## SnSiGe in Cm
r²SCAN results
average volume per atom: 25 Å3/atom

## Ca2BiTaO6 in I4/m, under 10 GPa
PBE results
average volume per atom: 13 Å3/atom

## In4SeS3 in P-3m1, -1% biaxial strain in the (0001) plane
PET-OMAD-S+D3(BJ) (machine-learned potential) results
average volume per atom: 25 Å3/atom

## zinc-blende GaP in F-43m, +2% biaxial strain in the (110) plane
PET-OMAD-S (machine-learned potential) results
average volume per atom: 21 Å3/atom
expt.: unstrained GaP (F-43m): volume = 20.24 Å³/atom (diffraction)

## ordered CdS0.5Se0.5 in Cm
PET-OMAD-S (machine-learned potential) results
average volume per atom: 26 Å3/atom

## Mn5B2P in I4/mcm
PBE results
average volume per atom: 10 Å3/atom

## Mg2PBr in R-3m
MACE-MPA-0 (machine-learned potential) results
average volume per atom: 22 Å3/atom

## fluorite-type Al2Cu in Fm-3m
EAM (force field) results
average volume per atom: 17 Å3/atom
expt.: Al2Cu (I4/mcm): volume = 14.96 Å³/atom (diffraction)

## V3C2F in P-4m2, biaxially strained by -2.4% in the (001) plane
PBE results
average volume per atom: 10 Å3/atom

## ordered Hf0.5Ti0.5WO4 in Cmmm
SevenNet-l3i5 (machine-learned potential) results
remark: doubtful: it relaxed to a cell whose proportions differ from the given one's by over 8%
average volume per atom: 12 Å3/atom

## Hf2Ti2CN3 in R-3m
SevenNet-l3i5 (machine-learned potential) results
average volume per atom: 11 Å3/atom

## CaCd2Sb2 in P-3m1
r²SCAN results
average volume per atom: 29 Å3/atom
expt.: volume = 28.44 Å³/atom (diffraction)

## ordered Ga0.75Al0.25N in Pm, biaxially strained by -1% in the (001) plane
GFN1-xTB (tight binding) results
average volume per atom: 13 Å3/atom

## Cd2ZnSeTe2 in Imm2, biaxially strained by +1% in the (100) plane
r²SCAN results
average volume per atom: 31 Å3/atom

## Ca2SrP2O8 in R-3m, +2.4% uniaxial strain along [0001]
PBEsol+D3(BJ) results
average volume per atom: 11 Å3/atom

## ordered Li0.5Na0.5Cl0.5Br0.5 in R3m, biaxially strained by +3% in the (0001) plane
PET-OMat-S (machine-learned potential) results
average volume per atom: 23 Å3/atom